DFT results

Compound, Space group, Functional, Rigidity modulus [GPa], Young's modulus E [GPa], Poisson's ratio (μ), Theoretical density [g/cm^3], Bulk modulus B [GPa], Universal anisotropy, observed
hexagonal La6MnSb2, #189, r²SCAN+rVV10, 22.8, 57.9, 0.27, 6.39, 42.3, 0.19, -
rhombohedral LiSrB9O15, #161, r2SCAN, 21.3, 54.7, 0.29, 2.50, 41.4, 2.1, -
tetragonal Ir4Pt, #87, r2SCAN, 201, 506, 0.26, 22.2, 356, 0.16, -
elpasolite Cs2KYF6, -, r2SCAN, 16.9, 43.5, 0.29, 4.01, 34.4, 1.2, -
rhombohedral Sc4C2Bi, #166, r2SCAN, 45.8, 118, 0.28, 5.28, 88.7, 1.9, -
orthorhombic Ca3YS4, #65, r2SCAN, 48.5, 118, 0.22, 3.13, 70.1, 0.48, -
tetragonal Hf4NiZn3, #123, r2SCAN, 48.4, 129, 0.33, 11.7, 130, 1.2, -
monoclinic Nb6O, #12, r2SCAN, 64.7, 175, 0.35, 8.28, 198, 0.55, -
triclinic La6OsI10, #2, r²SCAN+rVV10, 9.6, 24.3, 0.26, 5.36, 16.6, 1.3, -
tetragonal HfIn2Ga, #139, r2SCAN, 60.7, 151, 0.24, 9.79, 96.2, 0.52, -
hexagonal HfNbB4, #191, r2SCAN, 234, 548, 0.17, 9.13, 275, 0.16, "Nb0.5Hf0.5B2 (alloy, P6/mmm): Young's modulus 586 GPa (97.4% dense, micro-indentation at 3 N)"
LaGe5, Immm, r2SCAN, 42.3, 107, 0.26, 6.56, 73.5, 0.32, -